Computed values

compound	space group	case	functional	remark	result	experiment
tetragonal LuGaN$_2$	P4/mmm	-	PBEsol	doubtful	DOS near E$_F$ (about ±0.2 eV) 0.081 states/eV per atom	-
tetragonal GeY$_2$S$_4$	I$\bar{4}$m2	-	LDA	-	harmonic average of the effective mass of holes over crystal directions 0.457 m0	-
orthorhombic CsCo$_2$NbO$_6$	Pmn2$_1$	-	PBE+U	-	cell volume per atom 18.5 Å3/atom	-
PtNiAl3	P3m1	at 12 GPa	TPSS	-	cell volume per atom 13.9 Å3/atom	-
orthorhombic Ti$_3$VSi$_2$Ge$_2$	Pmmm	-	PBE	-	DOS near E$_F$ (about ±0.2 eV) 0.678 states/eV per atom	-
monoclinic Hf$_2$TiN$_3$	C2/c	-	LDA	doubtful: it includes the strain energy of another functional's geometry	energy per atom referenced to the Immm atomic arrangement -1.001 meV atom⁻¹	-
Ge3Sn	P3m1	-	PBE	-	lowest optical phonon frequency at Γ (imaginary shown as negative) 43.15 cm⁻¹	-
monoclinic In$_4$AlN$_5$	C2/m	-2% equibiaxial strain in (001)	GFN1-xTB (tight binding)	-	cell volume per atom 13.2 Å3/atom	-
hexagonal GaN	P6$_3$/mmc	at p = 10 GPa	LDA	-	isotropic shear modulus μ (Hill approximation) 102.2 GPa; VRH Young's modulus 267.4 GPa; elastic tensor component C$_{11}$ 435.8 GPa; elastic tensor component C$_{12}$ 251.0 GPa; elastic tensor component C$_{13}$ 149.8 GPa	GaN (P63mc) at ambient pressure: shear modulus = 123 GPa (isotropic average of measured elastic constants); GaN (wurtzite, P63mc) at ambient pressure: Young's modulus = 287 GPa
monoclinic In$_4$Ga$_4$SSe$_7$	Pm	uniaxial strain ∥ [010]: -1.2%	r2SCAN+D3(BJ)	-	longest In bond length in the first coordination shell 2.616 Å; average transverse strain 0.300 %	-
trigonal GeSi$_3$C$_3$Sn	P3m1	at p = 3 GPa	rev-vdW-DF2	-	volumetric change -3.370 %	-
InGaP2	P3m1	+0.8% biaxial strain in the (0001) plane	HSE06@PBE	-	calculated bandgap 1.10 eV	InGaP2 (phase not stated): band gap = 1.83 eV (p-type layer in tandem cell)
triclinic Hf$_3$ZrO$_8$	P1	[010], [001] shear strain component = +2.25%	SevenNet-0 (machine-learned potential)	-	E$_{strain}$ 1.583 meV atom⁻¹; σ$_{shear}$ 1.909 GPa	-
rhombohedral BiInGa$_2$O$_6$	R3	-	MACE-MPA-0+D3(BJ) (machine-learned potential)	-	bulk modulus B 147 GPa	-
cubic BP	-	+1.5% equibiaxial strain in (001)	GFN1-xTB (tight binding)	-	E$_{strain}$ 5.562 meV atom⁻¹; mean biaxial stress (tension positive) 4.859 GPa	-
HfNbCN	P3m1	-	PBE	-	enthalpy of formation -1.07 eV/atom	-
orthorhombic CoAg$_3$	Pmmm	-	PBE	without LO-TO splitting	maximum zone-center phonon frequency (no LO-TO splitting) 195 cm⁻¹	-
Ga2B2N3P	Pmm2	-	LDA	-	calculated smallest direct gap 1.434 eV	-
CrVCN	P4/mmm	-	MACE-MPA-0 (machine-learned potential)	-	elastic tensor component C$_{44}$ 109.7 GPa; isotropic Poisson ratio (VRH) 0.283; longitudinal wave velocity of the polycrystalline aggregate 8.645 km s⁻¹; aggregate shear-wave velocity V$_S$ 4.758 km s⁻¹; Debye temperature from elastic constants 775.2 K	-
GaBNP	P3m1	at 1.5 GPa	r2SCAN+rVV10	-	DOS near E$_F$ (about ±0.2 eV) 0.136 states/eV per atom	-
monoclinic Tl$_2$Y$_2$S$_3$O	Pm	-1% equibiaxial strain in (001)	PBE	-	harmonic average of the effective mass of holes over crystal directions 0.434 m0; E$_{strain}$ 1.739 meV atom⁻¹; mean biaxial stress (tension positive) -1.112 GPa	-
tetragonal Co$_2$GeSi$_2$	I4/mmm	-	PBEsol	-	theoretical density 6.030 g/cm3; mean NN distance 2.374 Å; a-axis lattice constant 3.818 Å; c lattice constant 9.318 Å; mean bond length between the Co site and its 4 nearest neighbours 2.232 Å	-
CuSbTe2	P-4m2	-	PBE+D3(BJ)	-	enthalpy of formation 0.21 eV/atom	-
SnSi3Se8	P-4	-	PET-MAD-S 1.6 (machine-learned potential)	-	isotropic shear modulus μ (Hill approximation) 12.93 GPa; VRH Young's modulus 32.67 GPa; elastic tensor component C$_{11}$ 40.92 GPa; elastic tensor component C$_{12}$ 2.62 GPa; elastic tensor component C$_{13}$ 25.53 GPa; elastic tensor component C$_{33}$ 40.42 GPa	-
orthorhombic CsCu$_2$Cl$_3$	Cmcm	+4.5% biaxial strain parallel to (001), zero out-of-plane strain	PBE	-	electron effective mass 0.43 m0	-
tetragonal SrTiO$_3$	P4mm	-	SevenNet-l3i5+D3(BJ) (machine-learned potential)	-	enthalpy of formation -3.24 eV/atom	SrTiO3 (cubic, Pm-3m): formation enthalpy = -1670.7 kJ/mol (298 K)
CsAlSe2	Fd-3m	-	MACE-MPA-0 (machine-learned potential)	-	lowest optical phonon frequency at Γ (imaginary shown as negative) -118.9 cm⁻¹	-
orthorhombic Ir$_2$NiCoAl$_4$	Cmmm	-	SevenNet-0 (machine-learned potential)	-	isotropic shear modulus μ (Hill approximation) 39.61 GPa; VRH Young's modulus 111.8 GPa	-
tetragonal MgMoO$_4$	I4$_1$/amd	lattice fixed to that of MgCrO$_4$	TPSS	-	calculated smallest direct gap 3.670 eV	unstrained MgMoO4 (C2/m): band gap = 4.97 eV (single crystal, optical absorption edge)
cubic Mn$_3$SnN	Pm$\bar{3}$m	lattice fixed to that of Mn$_3$GaN	HSE06	doubtful: the run may have ended in a false, metastable or unconverged electronic or spin state	maximum local spin moment 0.843 μB	unstrained Mn3SnN (T1 tetragonal (c/a > 1)): ordered moment = 3.5 μB (for Mn, Mn(III) site, approximate, preliminary data, neutron diffraction)
monoclinic AlBNSb	Cm	ε = -2.25% along [010], all other strain components zero	vdW-DF-cx	-	DOS near E$_F$ (about ±0.2 eV) 0.325 states/eV per atom	-
bct Sn	I4/mmm	-	PET-OMAD-S (machine-learned potential)	-	bulk modulus B 53 GPa	bulk modulus = 56.65 GPa (body-centered tetragonal, high-pressure phase, extrapolated to zero pressure, diamond anvil XRD)